Computed values

[r2SCAN] tetragonal ZrAgGa2 in P4/mmm, at 3 GPa: volume = 17.1 Å3/atom
[PBEsol] hexagonal Zr2N2Se in P6_3/mmc, at 8 GPa: volume = 14.3 Å3/atom
[MACE-MPA-0 (machine-learned potential)] trigonal Pb5CdS5Se in P3m1: volume = 26.6 Å3/atom
[HSEsol] monoclinic Bi2Pd in C2/m: volume = 23.8 Å3/atom; vs measured: Bi2Pd (I4/mmm): volume 24.46 Å³/atom (diffraction)
[r2SCAN] trigonal RbNaPtC2 in P3m1: volume = 23.2 Å3/atom
[r2SCAN+rVV10] TiWVC3 in P3m1: volume = 9.7 Å3/atom
[r2SCAN] gurimite (barium orthovanadate), (0001) biaxial strain, ε = -1%: volume = 15.7 Å3/atom; vs measured: unstrained Ba3V2O8 (R-3m): volume 15.70 Å³/atom (diffraction)
[PET-MAD-S 1.6 (machine-learned potential)] orthorhombic ordered AlAs0.6Sb0.4 in Imm2, (001) biaxial strain, ε = +1%: volume = 25.7 Å3/atom
[r2SCAN] K3NaTe2 in P-4m2: volume = 42.5 Å3/atom
[HSE06] BaIn2Te3Se in C2: volume = 36.9 Å3/atom
[HSE06] tetragonal ordered InP0.8Sb0.2 in I-4: volume = 27.3 Å3/atom
[r2SCAN] trigonal ordered Ga0.5Al0.5As0.25Sb0.75 in P3m1, (11-20) biaxial strain, ε = +1%: volume = 28.1 Å3/atom
[LDA] MgHgS2 in Cm: volume = 23.5 Å3/atom
[LDA] In3GaAs4 in P-4m2: volume = 26.5 Å3/atom
[HSE06] orthorhombic TaIrNi in Imm2: volume = 14.2 Å3/atom
[GAM] monoclinic SbAlB2P4 in Pm: volume = 16.2 Å3/atom
[PBEsol] trigonal zinc hexafluorostannate in P312: volume = 12.8 Å3/atom; vs measured: ZnSnF6 (R-3): volume 13.55 Å³/atom (diffraction)
[PBEsol] GaIn2B2N5 in Cm: volume = 10.1 Å3/atom
[r2SCAN] trigonal Ga2Al2P3N in P3m1: volume = 18.0 Å3/atom
[HSE06] tetragonal BaMgIn3 in I4mm: volume = 29.7 Å3/atom
[optPBE-vdW] tetragonal SrAu2Ge2 in I4/mmm: volume = 23.1 Å3/atom; vs measured: volume 21.05 Å³/atom (diffraction)
[r2SCAN+SOC] rhombohedral Be2CdZn2Se5 in R3m: volume = 21.6 Å3/atom
[BEEF-vdW] monoclinic Ir4Ga4AlB in C2/m: volume = 15.1 Å3/atom
[r2SCAN+D3(BJ)] monoclinic ordered InTe0.25Se0.5S0.25 in Cm: volume = 30.5 Å3/atom